DFT results

- Rb5AuSn4 (Cc): HSE06 calculated minimum direct band gap 1.36 eV
- Cs2Hg3Te2O10 (P-1): r2SCAN V/N 19.7 Å^3/atom
- La2SbS5Br (Pnma): r2SCAN heat of formation -1.63 eV per atom
- Na3BeH5 (I4/mcm): r2SCAN, harmonic r2SCAN wavenumber of the lowest Γ-point optical phonon (negative when imaginary) 66 cm-1, largest vibrational wavenumber at the Brillouin-zone centre (r2SCAN, LO shift omitted) 1715 cm-1, softest cell-doubling zone-boundary phonon in r2SCAN (imaginary frequencies given as negative) -137 cm-1, r²SCAN minimum phonon frequency (negative if imaginary, otherwise set to 0) -137 cm-1, maximum phonon energy ħω_max (r²SCAN) 1748 cm-1
- KNa5Bi2 (P4/mmm): r2SCAN+rVV10 heat of formation -0.50 eV per atom
- Sm2ReMnB4 (P21/m): r2SCAN (remark: 4f moments left out) maximum on-site magnetic moment 3.11 Bohr magnetons, magnetization 0.00 T, magnitude of the spin polarization at the Fermi level 0.0 %, energy gain of the FM state over the most stable alternative spin configuration -18.7 meV per magnetic atom
- SiB2O5 (C2): HSE06 V/N 14.6 Å^3/atom
- calcium ferrite-type CaAl2O4 (Pnma): HSE06 V/N 9.4 Å^3/atom; vs expt.: CaAl2O4 (P21/c): volume 12.76 Å³/atom (diffraction)
- La4Mn2PdRhO12 (P-1): r2SCAN+U magnetic moment 0.45 μB/atom
- LuCo4Cd (F-43m): r2SCAN V/N 14.2 Å^3/atom
- Ta2RuPtSn2 (P-4m2): r2SCAN shear modulus G 75 GPa, Young's modulus of elasticity 198 GPa
- LuPtSi (Pnma): r2SCAN V/N 17.7 Å^3/atom
- NaLi3CrO5 (P-1): r2SCAN magnetic moment 0.00 μB/atom
- AgCuFe2Te4 (I222): r2SCAN heat of formation -0.13 eV per atom
- LiCaN (P63/mmc): r2SCAN bulk modulus B 88 GPa
- TlMn3O6 (C2/m): r2SCAN+U magnetic moment 0.00 μB/atom